PBE+D3(BJ) predicts that MgCdSn2O6 [R3] has a calculated bandgap of 1.6 eV.
GGA-PBEsol gives Zr4O7Te [Pmm2] (under uniaxial strain of +1.2% in the [010] direction) an a-axis length of 3.469 Å, a lattice parameter b of 3.814 Å, a unit-cell parameter c of 12.85 Å, a theoretical density of 5.904 g cm⁻³, an avg. NN distance r_NN of 2.108 Å and a minimum first-shell coordination distance d_min of O of 1.975 Å.
PET-OMAD-S (machine-learned potential) gives Hf2CN [C2/m] a volume of 12 Å3/atom.
GGA-PBEsol gives Pb [Fm-3m] a volume of 30 Å3/atom. When it is measured, the volume is 30.32 Å³/atom (diffraction).
SevenNet-0 (machine-learned potential) predicts that Zn2InAl3O8 [Cm] ((010)-plane biaxial strain: -1.5%) has a volume of 11 Å3/atom.
PET-OMat-S (machine-learned potential) gives MoSn3S8 [R-3m] a C44 of 22.62 GPa, a ν (Hill average) of 0.227, a polycrystalline longitudinal elastic wave velocity v_l of 3.915 km/s, a transverse elastic wave velocity in the polycrystal of 2.327 km/s and a Θ_D (elastic) of 264.7 K.
GGA-PBEsol gives LiAuF6 [R-3] (+1.6% biaxial strain in the (0001) plane, other dimensions held) an energy difference ΔE with respect to the unstrained lattice of 0.605 meV atom⁻¹ and a mean in-plane normal stress in the tension-positive convention of 0.485 GPa.
GGA-PBE gives Ni2HgSi [P4/mmm] a C13 of 94.41 GPa, a C33 of 171.7 GPa, a C44 of 37.69 GPa, a ν (Hill average) of 0.360, a polycrystalline longitudinal elastic wave velocity v_l of 4.239 km/s and a transverse elastic wave velocity in the polycrystal of 1.984 km/s.